With r2SCAN+rVV10, we obtain for monoclinic HfTl₂Br₄Cl₂ (space group No. 12) a V/N of 29.8 Å^3/atom. Calculations on monoclinic Cu₂AgF₅ (space group No. 11) with r2SCAN+U yield a V/N of 12.5 Å^3/atom. Calculations on cubic Fe₆Y₁₂Ge (space group No. 204) with r²SCAN yield a V/N of 24.6 Å^3/atom. With r2SCAN+rVV10, we obtain for C17H13ClCuN4O4 (space group P-1) a V/N of 10.0 Å^3/atom. With r²SCAN, we obtain for hexagonal CuCe₃SiS₇ (space group No. 173) a V/N of 22.1 Å^3/atom. Calculations on trigonal IrCdCsBr₆ (space group No. 149) with r2SCAN+rVV10 yield a V/N of 35.9 Å^3/atom. Calculations on tetragonal In₃Gd₅O (space group No. 140) with r²SCAN yield a V/N of 27.0 Å^3/atom. With r2SCAN+rVV10, we obtain for trigonal ordered Cs₀.₅Li₀.₅InI₄ (space group No. 147) a V/N of 41.2 Å^3/atom. With r²SCAN, we obtain for CaLa2Zn (space group P4/mmm) a V/N of 34.0 Å^3/atom. With r2SCAN+rVV10, we obtain for NaYTe2 (space group R-3m) a V/N of 31.1 Å^3/atom. Calculations on orthorhombic CuHf₂B₂ (space group No. 65) with r²SCAN yield a V/N of 12.7 Å^3/atom. With r²SCAN, we obtain for monoclinic PdNiCo₆ (space group No. 12) a V/N of 11.4 Å^3/atom. Calculations on tetragonal Zn₂Cu₂Sr (space group No. 139) with r²SCAN yield a V/N of 18.6 Å^3/atom. Calculations on trigonal NpCrAgO₆ (space group No. 163) with r2SCAN+U yield a V/N of 12.4 Å^3/atom. With r2SCAN+rVV10, we obtain for rhombohedral Mg₃SrI₈ (space group No. 166) a V/N of 37.3 Å^3/atom. Calculations on monoclinic WVP₄ (space group No. 8) with r²SCAN yield a V/N of 14.2 Å^3/atom. With r²SCAN, we obtain for orthorhombic RuMnV₆ (space group No. 38) a V/N of 12.9 Å^3/atom. Calculations on orthorhombic Zn₂Cu₅Mg (space group No. 71) with r²SCAN yield a V/N of 13.0 Å^3/atom. Calculations on cubic FeBaNaH₆ (space group No. 216) with r²SCAN yield a V/N of 12.4 Å^3/atom. Calculations on orthorhombic Au₆ScCa₅ (space group No. 65) with r²SCAN yield a V/N of 22.7 Å^3/atom. Calculations on Ho3Ni6Al2 (space group Im-3m) with r²SCAN yield a V/N of 15.6 Å^3/atom. In experiments on it, the volume is 15.96 Å³/atom (diffraction). With r²SCAN, we obtain for Zn3Ga2Al2 (space group P-1) a V/N of 16.9 Å^3/atom. With r2SCAN+rVV10, we obtain for K2SnHBr5 (space group Cmc21) a V/N of 29.9 Å^3/atom. With r2SCAN+rVV10, we obtain for triclinic ordered SBr₀.₅Cl₀.₅ (space group No. 1) a V/N of 29.6 Å^3/atom.